SrCu2GeS4 in P3221, No. 154 by MACE-MPA-0+D3(BJ) (machine-learned potential) => ΔH_f -0.9 eV/atom
MgZnSi2O6 in P3m1, No. 156 by r²SCAN => mean atomic volume 9 Å3/atom
Ta6Mo in I4/mmm, No. 139, at 1.5 GPa by PBEsol => DOS within ~0.2 eV of E_F 1.151 states/eV per atom
Hg4ZnSeTe4 in I-4m2, No. 119, +1% biaxial strain in the (001) plane by SOGGA => mean atomic volume 32 Å3/atom
CaAgSb in P-6m2, No. 187 by r²SCAN => mean atomic volume 26 Å3/atom [measured: CaAgSb (Pnma): volume = 24.75 Å³/atom (diffraction)]
C8H9BrN2O3 in P-1, No. 2 by LDA (remark: doubtful) => reciprocal of the direction-averaged inverse hole effective mass 6.685 mₑ
Ti2Br3ClI2 in Pm, No. 6 by HSE06+D3 => computed minimum direct energy gap 1.593 eV
Cs2Rb2TeSe in C2/c, No. 15, Imm2 order by MACE-MPA-0+D3(BJ) (machine-learned potential) => energy per atom referenced to the Imma atomic arrangement 0.003 meV/atom
In7Te in Fm-3m by PBEsol => ΔH_f 0.0 eV/atom
MgRuIn in Amm2, No. 38 by HSE06 => ΔH_f -0.1 eV/atom
ScNb3C2P2 in P3m1, -0.5% uniaxial strain along [1-100] by HISS => DOS within ~0.2 eV of E_F 0.179 states/eV per atom, energy relative to the unstrained structure 0.298 meV/atom, σ (uniaxial, tension positive) -1.456 GPa
Ti4CoCu8Al3 in P4/mmm, No. 123, -0.8% biaxial strain in the (001) plane by PBEsol => mean atomic volume 13 Å3/atom
Ba2AgHg4Sb3 in P-4m2, No. 115 by vdW-DF-cx (remark: doubtful: it includes the strain energy of another functional's geometry) => ΔH_f -0.5 eV/atom
MnPd2Al4 in R-3m, No. 166, spins alternating (0001) planes by HISS (remark: doubtful: it includes the strain energy of another functional's geometry) => energy difference ΔE with respect to the ferromagnetically initialised state -25.30 meV per Mn atom
La4IrSeS2 in P2/m, +1.2% uniaxial strain along [001] by r²SCAN => DOS within ~0.2 eV of E_F 0.687 states/eV per atom, energy relative to the unstrained structure 0.832 meV/atom, σ (uniaxial, tension positive) 0.914 GPa
mercury tungstate in I41/a, No. 88 by r2SCAN0 => computed minimum direct energy gap 4.596 eV